{"compound": "orthorhombic intermetallic OsRuAl₄", "space_group": "Pmc2₁", "system": "1 + 1 superlattice", "method": "HSE06", "volume [Å³ per atom]": 14}
{"compound": "rhombohedral Pb₂Cd₂S₃Se", "space_group": "R3m", "method": "PBEsol", "mean electron effective mass [electron masses]": 0.22}
{"compound": "hexagonal HfZrCS", "space_group": "P6̄m2", "method": "PBEsol", "volume [Å³ per atom]": 15}
{"compound": "Sc4InGaS2", "space_group": "P-3m1", "system": "2 + 2 superlattice", "method": "PBEsol", "formation energy [eV per atom]": -1.3}
{"compound": "tetragonal germanium oxide", "method": "rigid-ion Morse (force field)", "bulk modulus [GPa]": 281, "experiment": "bulk modulus = 265 GPa (rutile)"}
{"compound": "monoclinic strontium cerium zirconium nitride (Sr₂CeZrN₄)", "space_group": "P2/c", "system": "2 + 2 superlattice", "method": "PET-OMat-S+D3(BJ) (machine-learned potential)", "volume [Å³ per atom]": 16}
{"compound": "full-Heusler FeCo₂Al", "method": "r2SCAN", "formation energy [eV per atom]": -0.4, "experiment": "FeCo2Al (alloy, Pm-3m): formation enthalpy = -90 kJ/mol (298 K, high-temperature direct synthesis calorimetry)"}
{"compound": "monoclinic intermetallic SrCaPd₂Ga", "space_group": "P2", "system": "2 + 2 superlattice", "method": "GAM", "density of states within about 0.4 eV of the Fermi level [states/eV per atom]": 0.496}
{"compound": "rhombohedral chromium dioxide", "space_group": "R3m", "method": "r2SCAN+rVV10", "formation energy [eV per atom]": -1.8, "experiment": "CrO2 (P42/mnm): formation enthalpy = -598 kJ/mol (298 K)"}
{"compound": "tetragonal HfMn₂AsP", "space_group": "P4/mmm", "system": "1 + 1 superlattice", "method": "PBEsol+DMFT", "largest lasting moment of a d shell in the paramagnet [μB]": 0.376, "largest instantaneous moment of a d shell [μB]": 1.884, "mass enhancement of the quasiparticles": 1.398}
{"compound": "FeRuAl2", "space_group": "P4/mmm", "method": "PBEsol", "density of states within about 0.4 eV of the Fermi level [states/eV per atom]": 0.869, "spin polarisation near the Fermi level [%]": -56.35, "largest spin moment on one atom [μB]": 1.331}
{"compound": "K2Na2PoTe", "space_group": "P4mm", "system": "1 + 1 superlattice", "method": "r2SCAN", "median energy of the optical transitions [eV]": 5.017}